We ran LDA on NbZrO4 (P-4m2) (remark: doubtful: it includes the strain energy of another functional's geometry) and found that its formation enthalpy is -3.3 eV/atom.

We ran r²SCAN+D4 on AuAlNCl (R3m) (remark: doubtful: it includes the strain energy of another functional's geometry) and found that its formation enthalpy is 0.2 eV/atom.

We ran PET-OMAD-S (machine-learned potential) on TaZrTe4 (No. 10) (remark: doubtful: it includes the strain energy of another functional's geometry) and found that its formation enthalpy is -0.6 eV/atom.

When SiC (No. 187) (initial structure: WC type) is calculated with PET-OMat-S (machine-learned potential) (remark: doubtful: it includes the strain energy of another functional's geometry), the formation enthalpy is 1.1 eV/atom. When SiC (3C, F-43m) is measured, the formation enthalpy is -0.325 eV/atom (298 K).

We ran GGA-PBE on Y3AlIn2N6 (No. 157) (remark: doubtful: it includes the strain energy of another functional's geometry) and found that its formation enthalpy is -1.1 eV/atom.

When TaPtSe4 (P2/m) is calculated with r²SCAN (remark: doubtful: it includes the strain energy of another functional's geometry), the formation enthalpy is -0.6 eV/atom.

We ran vdW-DF-cx on AlCl3 (No. 167) and found that its formation enthalpy is -1.8 eV/atom. Experiment gives AlCl3 (C2/m) a formation enthalpy of -704.3 kJ/mol (298.15 K, evaluated thermochemical table).

When LaCoPdSi2 (No. 119) is calculated with PET-OMat-S (machine-learned potential), the formation enthalpy is -0.8 eV/atom.

When Mg16HoCo12 (No. 217) is calculated with GGA-PBE, the formation enthalpy is 0.1 eV/atom.

When ordered KCd0.5Zn0.5P (No. 187) is calculated with GGA-PBEsol, the formation enthalpy is -0.4 eV/atom.

When Rb2Hf2O5 (P4/mmm) is calculated with SevenNet-0 (machine-learned potential), the formation enthalpy is -2.8 eV/atom.

When InAl2P2As (No. 44) is calculated with GGA-PBEsol, the formation enthalpy is -0.4 eV/atom.